According to LDA, MnNiSi$_4$ (P4/mmm) has a near-Fermi-level density of states (DOS, window half-width ≈ 0.2 eV) of 0.441 states/eV per atom.
At the GGA-PBEsol level, Hf$_2$ZrCo (Cmc2$_1$) (under uniaxial strain of -1.6% in the [100] direction) shows a near-Fermi-level density of states (DOS, window half-width ≈ 0.2 eV) of 1.116 states/eV per atom, an elastic strain energy of 1.813 meV per atom and an applied uniaxial stress (σ > 0 for tension) of -2.064 GPa.
According to HISS, LaIrIn$_2$ (Cmcm) has a near-Fermi-level density of states (DOS, window half-width ≈ 0.2 eV) of 0.487 states/eV per atom.
At the r²SCAN level, Ta$_2$RuN$_3$ (P-6) shows a near-Fermi-level density of states (DOS, window half-width ≈ 0.2 eV) of 0.626 states/eV per atom.
At the LDA level, cubic LaTiO3 (Pm-3m) (at 8 GPa) shows a near-Fermi-level density of states (DOS, window half-width ≈ 0.2 eV) of 0.393 states/eV per atom.
According to PBEsol+SOC, Sc$_2$CoIn (P4/mmm) has a near-Fermi-level density of states (DOS, window half-width ≈ 0.2 eV) of 0.516 states/eV per atom, a highest spin moment of any atom of 0.781 μ_B and a maximum magnitude of the site-projected orbital moment of 0.038 μ_B.
According to GGA-PBEsol, KLaNb$_2$O$_6$ (I-42m) has a near-Fermi-level density of states (DOS, window half-width ≈ 0.2 eV) of 0.278 states/eV per atom.
At the rev-vdW-DF2 level, ZrAl$_2$ (P6$_2$22) shows a near-Fermi-level density of states (DOS, window half-width ≈ 0.2 eV) of 1.211 states/eV per atom.
Measurements on TmMn2Ge2 (I4/mmm) find an ordered moment of 6.63 μB (polycrystal, for Tm, 2 K, neutron powder diffraction). According to PBEsol+U+SOC, TmMn$_2$Ge$_2$ (I4/mmm) has a near-Fermi-level density of states (DOS, window half-width ≈ 0.2 eV) of 1.030 states/eV per atom, a highest spin moment of any atom of 2.074 μ_B and a maximum magnitude of the site-projected orbital moment of 2.156 μ_B.
At the r²SCAN+rVV10 level, Fe$_2$PtAl$_3$ (P4/mmm) (under uniaxial strain of -2% in the [100] direction) shows a near-Fermi-level density of states (DOS, window half-width ≈ 0.2 eV) of 0.509 states/eV per atom, a DOS spin polarization near E$_F$ of -50.86 % and a highest spin moment of any atom of 0.333 μ_B.
At the BEEF-vdW level, BaIrGa2 (Cmcm) (remark: doubtful) shows a near-Fermi-level density of states (DOS, window half-width ≈ 0.2 eV) of 0.514 states/eV per atom.
At the optB86b-vdW level, Zr3O (P6322) (-0.5% biaxial strain in the (0001) plane) shows a near-Fermi-level density of states (DOS, window half-width ≈ 0.2 eV) of 0.720 states/eV per atom.
According to r²SCAN, TiNbV$_2$N$_4$ (P4/mmm) (+1% (110) biaxial strain) has a near-Fermi-level density of states (DOS, window half-width ≈ 0.2 eV) of 0.713 states/eV per atom, an elastic strain energy of 3.634 meV per atom and an average in-plane stress (tensile positive) of 6.367 GPa.
At the r²SCAN level, Hf2FeSi (Amm2) shows a near-Fermi-level density of states (DOS, window half-width ≈ 0.2 eV) of 0.559 states/eV per atom and an avg. Fermi velocity v$_F$ of 2.792 10⁵ m/s.
According to r²SCAN, Sr2Ag2CuO2Se2 (I4/mmm) has a near-Fermi-level density of states (DOS, window half-width ≈ 0.2 eV) of 0.205 states/eV per atom.
According to LDA+SOC, Sr$_6$IrO (P-31m) has a near-Fermi-level density of states (DOS, window half-width ≈ 0.2 eV) of 0.655 states/eV per atom.